crystal & space group & system & experiment & method & remark & valence band maximum below the vacuum level [eV] \\
\hline
tetragonal GeO2(100) surface & No. 96 & 5.0 Å film & - & DFT-PBEsol & - & 8.47 \\
tetragonal Li4WO4(101) surface & No. 87 & 5.9 Å film & - & DFT-PBE & - & 3.68 \\
Ge2SSe & P21/m & sheet, 3 layers & Ge2SSe (alloy, Pnma): ionisation energy = 5.6 eV (XPS) & rev-vdW-DF2 & - & 4.88 \\
Ga3AlAs3Sb & P3m1 & (11-20) surface, 8.3 Å film & - & PBE+D4 & - & 4.95 \\
InGaSe2 & R3m & sheet, 3 layers & - & PBEsol+D3(BJ) & doubtful & 5.65 \\
trigonal Ge2SbAlSe5 & No. 156 & nanosheet, 1 layer & - & DFT-HSE06 & doubtful & 5.89 \\
orthorhombic Sb2Se3 & No. 62 & nanosheet, 1 layer & Sb2Se3 (orthorhombic, Pbnm setting, Pnma): ionisation energy = 5.13 eV ((100) face, XPS valence band edge and secondary electron cut-off) & PBE+D3(BJ) & - & 5.16 \\
monoclinic Zn2SSe(010) surface & No. 8 & 7.8 Å film & - & DFT (LDA) & - & 6.09 \\
trigonal InAlSb2(11-20) surface & No. 156 & 9.1 Å film & - & DFT-PBE & - & 4.90 \\
CuPt-ordered AlGaAs2(11-20) surface & No. 160 & 8.0 Å film & - & RPBE+D3 & - & 4.98 \\
orthorhombic HfSnS4(110) surface & No. 74 & 5.1 Å film & - & DFT-PBEsol & - & 5.99 \\
orthorhombic In2Ga2AlP5(010) surface & No. 44 & 6.0 Å film & - & optB88-vdW & - & 5.27 \\
rhombohedral MgZnO2(11-20) surface & No. 166 & 6.0 Å film & - & DFT-PBE & - & 4.49 \\
sphalerite-type CdTe(110) surface & - & 11.4 Å film & ionisation energy = 5.8 eV ((110) face) & rSCAN & - & 5.54 \\
rhombohedral InGaS3(10-10) surface & No. 155 & 5.6 Å film & - & DFT-PBE & - & 6.36 \\
cubic SrF2 & Fm-3m & (311) surface, 8.8 Å film & SrF2 (Fm-3m): ionisation energy = 10.96 eV (printed as work function, counted from valence band top) & DFT (LDA) & - & 6.87 \\